DFT results

At the r2SCAN meta-GGA level, the (11-20) surface plane of rhombohedral SmMo$_{6}$S$_{8}$ [R-3, No. 148] (half a layer of S termination above half a layer of S and Mo) shows a surface energy of 0.6 J/m2. According to r2SCAN+rVV10, ZrSnSe2S2 [Pmn21] has a layer electron affinity of 6.21 eV, a layer thickness between outermost nuclei of 3.20 Å, a layer spacing in the crystal of 6.10 Å and a shortest contact between layers of 3.65 Å. According to HSE06 hybrid DFT, the (010) surface plane of monoclinic K$_{17}$Fe$_{5}$O$_{16}$ [Cm, No. 8] (K termination above K and O, from the bulk band edges) has an electron affinity of -0.9 eV. According to r2SCAN meta-GGA, the (10-1) surface of RbO3 [P21/c] (ending in O over Rb) has a filled surface states above valence top of 0.13 eV and a tensile surface stress averaged over directions of 0.1 N/m. At the r2SCAN meta-GGA level, the (110) surface plane of tetragonal ErZrSb [I4/mmm, No. 139] (half a layer of Zr termination above ErSb) shows a tensile surface stress averaged over directions of 1.1 N/m. At the r2SCAN meta-GGA level, the (010) surface of YTi2O5 [Pmmn] (ending in O over Ti, from the bulk band edges) shows an ionization energy of 2.7 eV. At the r2SCAN meta-GGA level, the (110) surface plane of cubic ScCu$_{4}$In [F-43m, No. 216] (half a layer of Cu termination above ScCu$_{2}$In) shows a surface energy of 1.7 J/m2. According to r2SCAN+U, orthorhombic lanthanum chromite has a volume of 12 Å³/atom. Experiment gives it a volume of 11.71 Å³/atom (diffraction). According to r2SCAN+rVV10, monoclinic YCBr [C2/m, No. 12] has a nearest neighbours (C–C) of 1.33 Å, a nearest neighbours (Y–C) of 2.32 Å and a nearest neighbours (Y–Br) of 2.87 Å. At the HSE06 hybrid DFT level, a substitutional In impurity at the Cd site (In$_\text{Cd}$) in stannite Cu$_{2}$CdGeTe$_{4}$ shows a transition level above valence band (+1/0) of 0.67 eV and a transition level below conduction band (+1/0) of 0.02 eV. According to r2SCAN with HSE06 band edges, a substitutional vanadium impurity at the Ga site in orthorhombic Sr$_{2}$LaGaO$_{5}$ [Fmmm, No. 69] (at the defect's most favorable μ limit) has a formation energy with Fermi level at valence band top (charge +2) of -4.34 eV, a formation energy with Fermi level at valence band top (charge +1) of -1.91 eV, a formation energy with Fermi level at valence band top (charge 0) of 1.25 eV, a formation energy with Fermi level at valence band top (charge -1) of 5.24 eV and a formation energy with Fermi level at valence band top (charge -2) of 9.75 eV. At the HSE06 hybrid DFT level, a substitutional Ni impurity at the Ti site (Ni$_\text{Ti}$) in tetragonal BTO (remark: further charges may be stable; By its imaginary polar vibration the perfect crystal would distort at 0 K, and these numbers are for the undistorted form) shows a transition level above valence band (0/-2) of 0.40 eV and a transition level below conduction band (0/-2) of 2.95 eV. According to r2SCAN meta-GGA, Cs migration by the vacancy mechanism in CsCl (CsCl-type, charge -1) (remark: not checked against measurements) has a migration barrier (one hop, over the shortest distance, 4.14 Å) of 0.41 eV. According to r2SCAN meta-GGA, the (010) surface plane of monoclinic Ca$_{2}$RhNbO$_{6}$ [P2$_{1}$/c, No. 14] (half a layer of O termination above half a layer of O, Ca, O, RhNb, O, Ca, 2 O, 2 O and Ca) has a filled surface states above valence top of 0.33 eV, an empty surface states below conduction bottom of 0.59 eV and a tensile surface stress averaged over directions of -1.0 N/m. At the r2SCAN with HSE06 band edges level, a substitutional Hf impurity at the Si site (Hf$_\text{Si}$) in orthorhombic Si$_{2}$ON$_{2}$ (disilicon dinitride oxide) [Cmc2$_{1}$, No. 36] shows a transition level above valence band (+1/0) of 0.49 eV, a transition level below conduction band (+1/0) of 6.11 eV, a transition level above valence band (0/-2) of 5.48 eV and a transition level below conduction band (0/-2) of 1.13 eV. According to HSE06 hybrid DFT, a substitutional C impurity at the N site complexed with a vacant B site (C$_\text{N}$–Va$_\text{B}$) in h-boron nitride (remark: C_N–v_B can rearrange into a lower defect; v_B can rearrange into a lower defect) has a binding energy (positive if they attract) (Fermi level at mid-gap) of 1.13 eV.